CoTi₂O₄ (space group C2/m, #12)
functional: r2SCAN+U
density: 4.65 g/cm³
energy above competing phases: 193 meV/atom

Li₂SeCl₆ (space group P4₂/mnm, #136)
functional: HSE06
theoretical band gap: 3.30 eV

GdRhIn (space group P-62m)
functional: r²SCAN
density: 9.67 g/cm³
energy above competing phases: 7 meV/atom
cohesive energy: 4.75 eV/atom
states at Fermi level: 0.60 per eV per atom

Zr₂NiSi₂ (space group C2/m, #12)
functional: r²SCAN
formation energy: -0.96 eV per atom

FeCrBr₄ (space group P2₁2₁2, #18)
functional: r2SCAN+U+rVV10
density: 4.62 g/cm³
energy above competing phases: 43 meV/atom

BaSrI4 (space group Pm)
functional: r2SCAN+rVV10
density: 4.53 g/cm³
cohesive energy: 3.66 eV/atom

PbCu(AsO₄)(OH) (space group Pnma, #62)
functional: r²SCAN
formation energy: -1.23 eV per atom

Sc₂Ir₅Pt (space group P4/mmm, #123)
functional: r²SCAN
bulk modulus: 257 GPa

AlGe2O5(OH) (space group Pnma)
functional: G0W0 with the Bethe-Salpeter equation (from r2SCAN)
theoretical optical gap by G0W0 and the Bethe-Salpeter equation: 5.02 eV
energy of the lowest direct exciton by G0W0 and the Bethe-Salpeter equation: 5.02 eV
theoretical binding energy of the exciton that the optical gap counts: 0.40 eV

NaAuGe (space group Pnma, #62)
functional: r²SCAN
volume: 20.2 Å³ per atom
experiment: NaAuGe (Imm2): volume = 20.09 Å³/atom (diffraction)

Ni₂TeO₆ (space group P312, #149)
functional: r²SCAN
largest atomic moment: 1.60 μB
magnetisation: 0.00 T
lead of parallel spins over the best other order: -7 meV per magnetic atom

Rb2MoBr6 (space group I4/mmm)
functional: r2SCAN+rVV10
density: 4.37 g/cm³
energy above competing phases: -48 meV/atom
cohesive energy: 3.17 eV/atom

LaRuBe (space group P4/nmm, #129)
functional: r2SCAN+rVV10
formation energy: -0.17 eV per atom

Tl₆MgO₄ (space group R3, #146)
functional: r2SCAN+rVV10
formation energy: -0.99 eV per atom

Cs₄CrReP₄ (space group C2/m, #12)
functional: r2SCAN+rVV10
remark: the magnetic order is undecided
largest atomic moment: 1.98 μB
magnetisation: 0.00 T
size of the spin polarisation at Fermi level: 0.0 %
lead of parallel spins over the best other order: -0.3 meV per magnetic atom

Lu₂HgF₈ (space group C2/m, #12)
functional: r²SCAN
formation energy: -3.58 eV per atom

ErRhZn (space group Pnma)
functional: PBE
volume: 18.6 Å³ per atom

Hg₃IBr₅ (space group Cc, #9)
functional: r2SCAN+rVV10
formation energy: -0.50 eV per atom

Tl₄(CO₃)Cl₂ (space group Pmm2, #25)
functional: r2SCAN+rVV10
bulk modulus: 28 GPa

TaRuGe (space group Ima2, #46)
functional: PBE
volume: 15.5 Å³ per atom

Sr₂CaBi₂Cu₂O₈ (space group I4/mmm, #139)
functional: r²SCAN
formation energy: -1.83 eV per atom

La₂NTeF (space group Cmme, #67)
functional: r2SCANh
theoretical band gap: 2.87 eV

VI₂ (space group Pnma, #62)
functional: PBE+D3
net magnetic moment: 0.00 μB per atom

Tl₂MnGeTe₄ (space group I4̄2m, #121)
functional: r²SCAN
density: 6.75 g/cm³
cohesive energy: 2.90 eV/atom

Rb₃CrI₃Cl₂ (space group C2/c, #15)
functional: the learned potential PET-OMATPES, at its own relaxed structure and not DFT's
volume in a learned potential, at its own relaxed structure: 38.54 Å³ per atom
formation energy in a learned potential, at its own relaxed structures: -1.571 eV per atom
energy above rivals in a learned potential, at its own relaxed structures: 131 meV per atom

TiO₂(B) (space group C2/m, #12)
functional: the Bethe-Salpeter equation (on r2SCAN's bands)
binding energy of the lowest singlet exciton by the Bethe-Salpeter equation: 0.736 eV
height of the first bright exciton above the lowest singlet: 8 meV
separation of the lowest singlet from the first that isn't dark: 8 meV
total oscillator strength of the first bright exciton: 0.47 per nm³
best-polarised oscillator strength of the first bright exciton: 1.4 per nm³
height of the lowest singlet exciton above the lowest triplet: 38.5 meV
experiment: TiO2 (rutile, P42/mnm): exciton binding energy = 6 meV

NiS3 (space group Im-3)
functional: r2SCAN+rVV10
formation energy: -0.19 eV per atom

UAs₂ (space group P4/nmm, #129)
functional: r²SCAN
energy given off in reacting with ice: 1.29 eV per molecule

Cs3RbO2 (space group Pm)
functional: r²SCAN
volume: 31.5 Å³ per atom

Au₂GaSn (space group P6̄m2, #187)
functional: r²SCAN
volume: 20.9 Å³ per atom

K₂PtBi (space group Cmcm, #63)
functional: r²SCAN
volume: 32.3 Å³ per atom

NdO(OH) (space group P2₁, #4)
functional: HSE06
remark: 4f levels left out
theoretical least direct gap: 5.77 eV